La4PdAg3 [Pmm2, no. 25], ε_biax = +1.5% in the (001) plane / SevenNet-l3i5 (machine-learned potential) / volume per atom: 28.5 Å3/atom
Cr3Cu [Cmmm, no. 65] / AM05 / mean density of states in a window of roughly ±0.2 eV centred on EF: 0.825 states/eV per atom / Fermi velocity averaged over the Fermi surface: 3.727 10⁵ m/s
HfCr4Zn3 [P4/mmm, no. 123], cell parameters taken from HfCr4Al3 / GGA-PBEsol / net magnetic moment μ: 1.41 Bohr magnetons per atom
Cs3Na6SbAs2O12 [I222, no. 23] / SevenNet-0 (machine-learned potential) (remark: without LO-TO splitting) / highest optical phonon frequency at Γ: 757 cm^-1
W2V2Se3Te5 [P3m1, no. 156] / optB88-vdW (remark: doubtful: it includes the strain energy of another functional's geometry) / formation energy: -0.28 eV per atom
InRhF6 [R-3, no. 148] / N12-SX / computed minimum vertical band gap: 3.942 eV / hole effective mass mh* harmonically averaged over directions: 5.102 m_0
Bi2Sb2STe5 [R3m, no. 160], uniaxially strained by +1% along [11-20] / HSE06+D3 / unit-cell edge length c: 60.79 angstrom / density: 6.915 g/cm^3 / mean NN distance: 2.977 angstrom / min. Bi–1NN distance: 2.752 angstrom / longest Bi–X distance (X = first-shell neighbor): 3.208 angstrom / mean lateral strain ε_lat: -0.335 %
C6H9BrN2S2 [C2/c, no. 15] / DD-RSH-CAM / computed minimum vertical band gap: 5.266 eV
TiMn2Mg [P4/mmm, no. 123] / MACE-MPA-0 (machine-learned potential) / volume per atom: 15.0 Å3/atom
Sn6CO2 [P-31m] / r2SCAN+rVV10 / formation energy: 0.20 eV per atom
MgHg3STe3 [Amm2] / N12 / isotropic shear modulus μ (Hill approximation): 12.82 GPa / VRH-averaged elastic modulus E: 34.67 GPa / Poisson's ratio from the Hill-averaged bulk and shear moduli: 0.352 / speed of sound (longitudinal, polycrystalline): 2.899 km s⁻¹ / polycrystalline transverse sound velocity: 1.384 km s⁻¹ / θD from the mean sound velocity: 145.5 K
gamma-MgH2 / vdW-DF-cx / computed minimum vertical band gap: 3.942 eV
AlAsSiS [P3m1, no. 156], ε_biax = +0.5% in the (0001) plane / HSE06+D3 / relative change in the (0001) interplanar spacing: -0.445 %
Li2HgSnS2Se2 [Fmm2, no. 42] / HSE / computed minimum vertical band gap: 1.948 eV / isotropic shear modulus μ (Hill approximation): 16.24 GPa / VRH-averaged elastic modulus E: 42.47 GPa / Poisson's ratio from the Hill-averaged bulk and shear moduli: 0.307 / speed of sound (longitudinal, polycrystalline): 3.520 km s⁻¹ / polycrystalline transverse sound velocity: 1.857 km s⁻¹
PtCu5In4 [P3m1, no. 156], cell parameters taken from PtCu5Al4 / GGA-PBEsol / mean NN distance: 2.526 angstrom / mean bond length between the In site and its 12 nearest neighbours: 2.781 angstrom
Ti6ZnSn [P4/mmm, no. 123], ε_biax = -1.5% in the (001) plane / r²SCAN / relative change in the (001) interplanar spacing: 1.591 %
AgGaSe2 [P4_2/m, no. 84] / GGA-PBEsol / bulk modulus B0: 8 GPa; vs experiment: AgGaSe2 (chalcopyrite, I-42d): bulk modulus = 54.8 GPa
Co6PdGe4 [P3m1, no. 156] / HSE12 / mean density of states in a window of roughly ±0.4 eV centred on EF: 0.262 states/eV per atom / degree of spin polarisation around EF: -13.47 % / maximum local spin moment: 2.137 μ_B
FeCu12In3 [P4/mmm], +1.5% uniaxial strain along [100] / GGA-PBEsol / volume per atom: 13.1 Å3/atom
Sr2N [R-3m, no. 166], cell parameters taken from Ca2N / r2SCAN+D3(BJ) / minimum optical phonon frequency ω_min at the Γ point (imaginary modes negative): 117.4 cm^-1
HfMo2Si2C5 [P3m1, no. 156] / PET-OMAD-S (machine-learned potential) / formation energy: 0.13 eV per atom
LiSeAsS [Cm, no. 8], ε_biax = -1% in the (100) plane / SCAN (remark: doubtful) / effective mass of electrons: 0.11 m_0
SrCuZnAs2 [F222], F222 order / PET-OMAD-S (machine-learned potential) / polycrystalline transverse sound velocity: 1.945 km s⁻¹ / θD from the mean sound velocity: 240.4 K
Hf2S3Se [Cm, no. 8] / r2SCAN+D3(BJ) / formation energy: -1.37 eV per atom
ZrVMoGa4 [I-4m2, no. 119] / r2SCAN+SOC / computed E_gap: 0.00 eV
SiZr3SnO10 [R3m] / HSE (remark: doubtful: it includes the strain energy of another functional's geometry) / formation energy: -2.74 eV per atom
Mg2Hf2SbAs [Cmcm, no. 63], ε_biax = +0.5% in the (001) plane / HSE / computed E_gap: 0.00 eV
Cu4P2O9 [Pnma], on the lattice of Ni4P2O9 / GGA-PBEsol / net magnetic moment μ: 0.13 Bohr magnetons per atom
SbBN2 [P21/m] / r2SCAN+D3(BJ) (remark: doubtful) / formation energy: 0.37 eV per atom
orthorhombic AgCNS [Pnnm, no. 58], uniaxially strained by +2% along [001] / r²SCAN / effective mass of electrons: 0.77 m_0
LaCu2BiO2Se2 [Cmm2, no. 35] / r²SCAN / volume per atom: 17.8 Å3/atom
KAlO2 [Pbca, no. 61], ε_biax = -1.6% in the (001) plane / r²SCAN / volume per atom: 14.0 Å3/atom; vs experiment: unstrained KAlO2 (Pbca): volume = 14.35 Å³/atom (diffraction)